DFT results

| Crystal | Symmetry | Case | Functional | Remark | Result | observed |
|---|---|---|---|---|---|---|
| Zn3CdSSe2Te | P1 | - | PBEsol | - | polycrystalline longitudinal elastic wave velocity vl 4.139 km s⁻¹; aggregate shear-wave velocity VS 2.122 km s⁻¹; Debye temperature ΘD from the average sound velocity 244.8 K | - |
| rutile VO2 | P42/mnm | at 5 GPa | HSE12s | - | volume per atom 9.4 Å³ per atom | VO2 (P42/mnm) at ambient pressure: volume 9.77 Å³/atom (diffraction) |
| K2PtS2 | Cmc21 | at 4 GPa | PBEsol | - | volume per atom 22.3 Å³ per atom | K2PtS2 (Immm) at ambient pressure: volume 23.82 Å³/atom (diffraction) |
| black P | Cmce, No. 64 | under uniaxial strain of -0.75% in the [100] direction | HSE06+D3(BJ) | without LO-TO splitting | highest Γ-point phonon frequency 499 cm^-1 | unstrained P (orthorhombic A17 black phosphorus, Cmce): highest zone-centre phonon 467 cm⁻¹ (Raman) |
| monoclinic Ag3AlGa2Se6 | C2, No. 5 | - | r2SCAN | - | directionally averaged hole effective mass (harmonic mean) 0.256 m_e; highest zone-center phonon frequency of the computed cell 355.2 cm^-1; mixing enthalpy with respect to P-4m2 AgAlSe2 and P-4m2 AgGaSe2 0.982 meV per atom | - |
| Sr3PCl3 | Pm-3m | - | LDA | - | calculated smallest direct gap 1.255 eV | - |
| Cd3HgS3Se | R3m | - | Stillinger-Weber (force field) | - | bulk modulus B 60 GPa | - |
| tetragonal Ta2MoCo | P4/mmm, No. 123 | - | BEEF-vdW | - | lowest ω_opt(Γ) (< 0 if imaginary) 87.70 cm^-1 | - |
| tetragonal CuSc3N2S2 | P-4m2, No. 115 | in the CuIn3N2S2 lattice | mTASK | - | calculated smallest direct gap 1.553 eV | - |
| orthorhombic ZnZrO3 | Pnma, No. 62 | - | r2SCAN-L | - | directionally averaged hole effective mass (harmonic mean) 1.071 m_e | - |
| cubic MnRhBi | F-43m, No. 216 | - | PBEsol | - | magnetic moment per atom 1.17 μB/atom | - |
| tetragonal Zr3NbN4 | I4/mmm, No. 139 | - | HISS | - | volume per atom 11.5 Å³ per atom | - |
| V3Al | Pm-3n | +1.5% uniaxial strain along [110] | LDA | - | magnetic moment per atom 0.00 μB/atom | - |
| orthorhombic Al6P5As | C222, No. 21 | - | WC | doubtful: it includes the strain energy of another functional's geometry | enthalpy of formation -0.58 eV per atom | - |
| NbNi6Ge | P-6m2 | - | LDA | - | volume per atom 11.2 Å³ per atom | - |
| monoclinic ZnGaAlS2O2 | C2, No. 5 | biaxially strained by -1% in the (001) plane | HSE06 | - | cell parameter a 6.700 Å; unit-cell edge length b 9.209 Å; lattice constant c 4.896 Å; density 3.740 g cm⁻³; avg. NN distance rNN 1.953 Å; distance from aluminum to the closest atom in its first coordination shell 1.771 Å | - |
| InGaAs2O8 | Immm | - | r2SCAN | - | directionally averaged hole effective mass (harmonic mean) 1.449 m_e; highest zone-center phonon frequency of the computed cell 823.5 cm^-1; mixing enthalpy with respect to Cmmm GaAsO4 and Cmmm InAsO4 23.28 meV per atom | - |
| tetragonal K2MnCl4Br2 | I4/mmm, No. 139 | +2.4% (001) biaxial strain, out-of-plane dimension fixed | DD-r2SCANH | - | magnetic moment per atom 0.33 μB/atom | - |
| frankdicksonite (BaF2) | - | biaxially strained by +1.6% in the (110) plane | PET-OMat-S (machine-learned potential) | - | volume per atom 21.1 Å³ per atom | unstrained BaF2 (Fm-3m): volume 19.86 Å³/atom (diffraction) |
| Cs3Au3P2 | R-3m | +2.25% uniaxial strain along [11-20] | HSE06 | - | calculated E_gap 1.69 eV | - |
| rhombohedral HfSnPtSe6 | R3, No. 146 | 3 GPa | TASK | - | calculated E_gap 0.85 eV | - |
| InB3N2Sb2 | P-4m2 | - | AM05 | - | average DOS within approximately ±0.2 eV of the Fermi level 0.162 states/eV per atom | - |
| rhombohedral RbBrF2 | R-3m, No. 166 | biaxially strained by -1.5% in the (0001) plane | vdW-DF-cx | - | lowest ω_opt(Γ) (< 0 if imaginary) 81.98 cm^-1 | - |
| tetragonal TiRh2Pd | P4/mmm, No. 123 | - | PBEsol | without LO-TO splitting | highest Γ-point phonon frequency 235 cm^-1 | - |